First-principles data

According to PBEsol, orthorhombic strontium titanium oxide Sr4Ti4O11 in Amm2 has an enthalpy of formation of -3.16 eV/atom.
At the LDA level, CaIn2Te4 in I422 (remark: doubtful: it includes the strain energy of another functional's geometry) shows an enthalpy of formation of -0.60 eV/atom.
According to PET-OMat-S (machine-learned potential), rhombohedral lead manganese telluride PbMn6Te7 in R3m has an enthalpy of formation of -0.09 eV/atom.
According to LDA, tetragonal ordered ZnS0.8Te0.2 in I-4 has an enthalpy of formation of -0.81 eV/atom.
According to HSE06, hexagonal Zr3Rh2PdAl3 intermetallic in P-62m (remark: doubtful: it includes the strain energy of another functional's geometry) has an enthalpy of formation of -1.01 eV/atom.
According to PET-OMAD-S (machine-learned potential), ZnInSiN3 in Cc has an enthalpy of formation of -0.60 eV/atom.
At the SevenNet-0 (machine-learned potential) level, Sn3SeSTe in C2/c shows an enthalpy of formation of -0.37 eV/atom.
According to SOGGA, orthorhombic TiCuAg3Al intermetallic in Amm2 has an enthalpy of formation of -0.08 eV/atom.
At the MACE-MPA-0 (machine-learned potential) level, Sc3RuGa3Ge2 in P-62m shows an enthalpy of formation of -0.70 eV/atom.
At the r²SCAN level, tetragonal PbHg4S3Te2 in I4/mmm shows an enthalpy of formation of -0.14 eV/atom.
According to LAK, NbRu5Al4 in P4/mmm has an enthalpy of formation of -0.72 eV/atom.
At the LDA level, Mn2CoMg in F-43m (remark: doubtful: it includes the strain energy of another functional's geometry) shows an enthalpy of formation of 0.31 eV/atom.
At the HSE06 level, Mn2MoN in R3m (remark: doubtful: it includes the strain energy of another functional's geometry) shows an enthalpy of formation of 0.52 eV/atom.
In the lab, TaS2 (P63/mmc) shows a formation enthalpy of -354 kJ/mol (powder, Kubaschewski's thermochemical tables). According to rev-vdW-DF2, 2H-tantalum(IV) sulfide has an enthalpy of formation of -1.21 eV/atom.
At the PBEsol level, InAl7As8 in Pmm2 shows an enthalpy of formation of -0.40 eV/atom.
At the HSE06 level, tetragonal In2GaBP4 in I-42m shows an enthalpy of formation of -0.22 eV/atom.
According to PBEsol, PbSn2ZnTe4 in Pmm2 has an enthalpy of formation of -0.23 eV/atom.
According to optPBE-vdW, SrN in C2/m (remark: doubtful: it includes the strain energy of another functional's geometry) has an enthalpy of formation of -0.69 eV/atom.
According to OFR2, monoclinic cesium nickel telluride Cs2NiTe2 in C2/m (remark: doubtful: it includes the strain energy of another functional's geometry) has an enthalpy of formation of -0.75 eV/atom.
According to SCAN, trigonal InAl5PSb5 in P3m1 (remark: doubtful: it includes the strain energy of another functional's geometry) has an enthalpy of formation of -0.23 eV/atom.
According to HSE06, cubic Pt7In intermetallic in Fm-3m has an enthalpy of formation of -0.26 eV/atom.
At the r²SCAN level, tetragonal Ba2Pd4Zn3Ga intermetallic in P-4m2 shows an enthalpy of formation of -0.58 eV/atom.
According to PBEsol+D3, orthorhombic ordered AlP0.875As0.125 in Fmm2 (remark: doubtful: it includes the strain energy of another functional's geometry) has an enthalpy of formation of -0.55 eV/atom.
According to PBEsol, rhombohedral NbNi4 intermetallic in R-3m has an enthalpy of formation of 0.14 eV/atom.